Simulation summary

At the r2SCAN meta-GGA level, BSi2As [I-42d] (+0.75% biaxial strain in the (001) plane) shows a wavenumber of the lowest-lying optical phonon at the Brillouin zone centre (negative if imaginary) of 159.0 cm-1. According to DD-RSH-CAM, LaBa2SbO6 [C2/m, No. 12] has a calculated Eg of 7.19 eV. According to mBJ, Y2TiMoO8 [I-4] has an average electron effective mass of 3.25 mₑ. According to r2SCAN+D3(BJ), Ga3TeSe2 [Cm, No. 8] has an a of 16.60 angstrom, a lattice parameter b of 3.871 angstrom, a lattice parameter c of 12.33 angstrom, a density ρ of 5.139 g/cm3, an average nearest-neighbor distance of 2.471 angstrom and a β angle of the conventional unit cell of 126.2 degrees. At the DFT (PBEsol) level, Al4Se3O2 [C2/m, No. 12] shows an elastic Debye temperature θD of 375.1 K. At the HSE06 hybrid DFT level, SnPd2Y [Fm-3m, No. 225] (external pressure of 2.5 GPa) (remark: without LO-TO splitting) shows a highest optical phonon frequency at Γ of 177 cm-1. According to HSE06 hybrid DFT, GaAl2NiSr2 [P-6m2, No. 187] has an average DOS within approximately ±0.2 eV of the Fermi level of 0.714 states/eV per atom. According to PET-OMat-S (machine-learned potential), AcCsSeS [P2/m, No. 10] has a polycrystalline shear wave velocity of 1.794 km s⁻¹ and an elastic Debye temperature θD of 177.4 K. According to PET-OMAD-S+D3(BJ) (machine-learned potential), AlInSc2N4 [C2/m, No. 12] has a wavenumber of the lowest-lying optical phonon at the Brillouin zone centre (negative if imaginary) of 169.8 cm-1, an isotropic average of the lattice thermal conductivity tensor at 300 K of 10.57 W/(m·K) and an isotropic average of the lattice thermal conductivity tensor at 300 K in the absence of isotopic disorder of 10.58 W/(m·K). At the HSE06 hybrid DFT level, TaIr3Al2 [P4/mmm] shows an average DOS within approximately ±0.4 eV of the Fermi level of 0.243 states/eV per atom. According to HSE06 hybrid DFT, AlIn7Sb8 [F-43m, No. 216] has a calculated direct band gap of 0.544 eV. At the mBEEF level, TaVGe2Si2 [Amm2] shows a ΔEf of -0.20 eV/atom. At the SevenNet-l3i5 (machine-learned potential) level, Sc2Ru3Pt [R-3m] shows a wavenumber of the lowest-lying optical phonon at the Brillouin zone centre (negative if imaginary) of 44.22 cm-1. According to DFT (PBEsol), Zn2AgSc [F-43m, No. 216] has a room-temperature resistivity of 22.5 μΩ-cm. According to r2SCAN meta-GGA, SiGe2 [C2221, No. 20] has a cell volume per atom of 20.0 Å³ per atom. At the r2SCAN meta-GGA level, SnPb3S3Se [R3m, No. 160] shows a cell volume per atom of 26.8 Å³ per atom. At the RS-DDH level, Cd2SeTe [I-42d, No. 122] shows a calculated direct band gap of 1.410 eV. At the DFT-LDA level, BiVTi2 [P4/mmm, No. 123] shows a cell volume per atom of 16.7 Å³ per atom. At the DD-RSH-CAM level, ZnSiS3 [R-3] shows a calculated Eg of 3.01 eV. At the DFT (PBEsol) level, Pt5W [P-62m, No. 189] (external pressure of 3 GPa) (remark: without LO-TO splitting) shows a highest optical phonon frequency at Γ of 193 cm-1. Measurements on unstrained NbO (NaCl type, Pm-3m) find a band gap of 0 eV (a metal, no gap). At the HSE06 hybrid DFT level, NbO [R-3m, No. 166] (at the lattice parameters of VO) shows a calculated Eg of 0.00 eV. At the r2SCAN meta-GGA level, Al2GaB2Sb5 [R3m, No. 160] (-1.5% [0001] uniaxial strain, lateral dimensions fixed) shows a wavenumber of the lowest-lying optical phonon at the Brillouin zone centre (negative if imaginary) of 38.78 cm-1. Experimentally, unstrained SrKCO3F (P-6m2) has an optical gap of 6.36 eV (single crystal, UV transmission cut-off wavelength). According to HSE06@PBE, SrKCO3F [P-6m2, No. 187] (-1% biaxial strain parallel to (0001)) has a calculated Eg of 5.99 eV. At the PET-OMAD-S (machine-learned potential) level, PbSe2 [I4/mcm] (-0.75% uniaxial strain along [100]) shows a wavenumber of the lowest-lying optical phonon at the Brillouin zone centre (negative if imaginary) of -53.61 cm-1.